DFT results

lead selenide (space group #194) / r²SCAN / mean atomic volume 35.8 Å³ per atom; vs lab value: PbSe (Fm-3m): volume 28.71 Å³/atom (diffraction)
ordered Sn0.5Ge0.25Si0.25 (space group #25), under biaxial strain of +1.5% in the (001) plane / GFN1-xTB (tight binding) / mean atomic volume 27.9 Å³ per atom
2H-silicon carbide (space group #186), wurtzite input cell / GGA-PBEsol / mean atomic volume 10.3 Å³ per atom; vs lab value: volume 10.34 Å³/atom (diffraction)
InCuO (space group #67) / MACE-MPA-0 (machine-learned potential) / mean atomic volume 17.7 Å³ per atom
Cd4HgTe5 (space group R3m), -1.6% biaxial strain in the (0001) plane / revPBE / mean atomic volume 37.4 Å³ per atom
NaBaHfBiO6 (space group #216) / r²SCAN / mean atomic volume 14.2 Å³ per atom
CuZnO2 (space group #156) / MACE-MPA-0 (machine-learned potential) / mean atomic volume 12.0 Å³ per atom
PdNi3Si4 (space group #6) / GFN1-xTB (tight binding) (remark: doubtful: it relaxed to a cell whose proportions differ from the given one's by over 8%) / mean atomic volume 14.4 Å³ per atom
polar orthorhombic zirconia, under biaxial strain of -1% in the (001) plane / rigid-ion Morse (force field) / mean atomic volume 11.3 Å³ per atom; vs lab value: unstrained ZrO2 (Pca21): volume 11.28 Å³/atom (diffraction)
ordered Sc0.5Al0.5N (space group #12), under biaxial strain of +1% in the (001) plane / GGA-PBEsol / mean atomic volume 10.0 Å³ per atom
NiAs-type magnesium telluride (space group #194), under biaxial strain of +2% in the (10-10) plane / GGA-PBEsol / mean atomic volume 26.4 Å³ per atom; vs lab value: unstrained MgTe (P63mc): volume 32.42 Å³/atom (diffraction)
PtNi3Ge2Si2 (space group #6) / PET-OMat-S (machine-learned potential) / mean atomic volume 13.8 Å³ per atom